Computed values

PbTe (P63/mmc) (+1.6% uniaxial strain along [11-20], other dimensions held) was studied in GFN1-xTB (tight binding) (remark: without LO-TO splitting), where its highest-frequency Γ mode without LO–TO splitting equals 159 1/cm. Experimentally, unstrained PbTe (Fm-3m) has a highest zone-centre phonon of 31.69 cm⁻¹ (300 K, zone-centre TO phonon). F1 Ga1 S1 (R3m) (P = 8 GPa) was studied in CHGNet 0.3.0+D3(BJ) (machine-learned potential) (remark: without LO-TO splitting), where its highest-frequency Γ mode without LO–TO splitting equals 652 1/cm. Al2 Hf1 Ti1 Zn4 (P$\bar{6}$m2) was studied in PET-OMat-S (machine-learned potential) (remark: without LO-TO splitting), where its highest-frequency Γ mode without LO–TO splitting equals 301 1/cm. cinnabar (mercuric sulfide) (P3$_{2}$21) (shear strain of +0.75% between the [0001] and [1$\bar{1}$00] directions) was studied in HSE06+D3 (remark: without LO-TO splitting), where its highest-frequency Γ mode without LO–TO splitting equals 359 1/cm. In experiments on unstrained HgS (P3121), the highest zone-centre phonon is 342 cm⁻¹ (Raman and infrared spectroscopy). Within HISS, InAl5AsSb5 (P3m1) (remark: without LO-TO splitting) is found to have a highest-frequency Γ mode without LO–TO splitting of 373 1/cm. S1 Te1 W1 (F$\bar{4}$3m) (in the SnSTe lattice) was studied in PBEsol (remark: without LO-TO splitting), where its highest-frequency Γ mode without LO–TO splitting equals 401 1/cm. HfTaAg (P4/nmm) was studied in PBEsol (remark: without LO-TO splitting), where its highest-frequency Γ mode without LO–TO splitting equals 170 1/cm. rock-salt potassium fluoride (biaxially strained by +1.6% in the (111) plane) was studied in r2SCAN (remark: without LO-TO splitting), where its highest-frequency Γ mode without LO–TO splitting equals 192 1/cm. Experimentally, unstrained KF (Fm-3m) has a highest zone-centre phonon of 185.8 cm⁻¹. Br4 Cd1 Rb2 (I4/mmm) was studied in r2SCAN (remark: without LO-TO splitting), where its highest-frequency Γ mode without LO–TO splitting equals 165 1/cm. Within HSE06, Au1 H2 I4 Rb1 (I222) (in the RbAgH$_{2}$I$_{4}$ lattice) (remark: without LO-TO splitting) is found to have a highest-frequency Γ mode without LO–TO splitting of 660 1/cm. Co4 Mo1 Ti6 W1 (I4/mmm) was studied in PBEsol (remark: without LO-TO splitting), where its highest-frequency Γ mode without LO–TO splitting equals 327 1/cm. Within HSE06, Al2 Mn1 (P4/mmm) (in the MnGa$_{2}$ lattice) (remark: doubtful; without LO-TO splitting) is found to have a highest-frequency Γ mode without LO–TO splitting of 347 1/cm. Within HSE06, Sb1 Se1 Y2 (P4/mmm) (remark: without LO-TO splitting) is found to have a highest-frequency Γ mode without LO–TO splitting of 209 1/cm. Within r2SCAN, Au1 Cu1 Y10 (I4/mmm) (remark: without LO-TO splitting) is found to have a highest-frequency Γ mode without LO–TO splitting of 154 1/cm. Within HSEsol, Cu2 Ga1 Mn1 (Fm$\bar{3}$m) (remark: without LO-TO splitting) is found to have a highest-frequency Γ mode without LO–TO splitting of 227 1/cm. In7 N3 Sb4 (R3) (P = 4 GPa) was studied in PET-OMAD-S (machine-learned potential) (remark: without LO-TO splitting), where its highest-frequency Γ mode without LO–TO splitting equals 526 1/cm.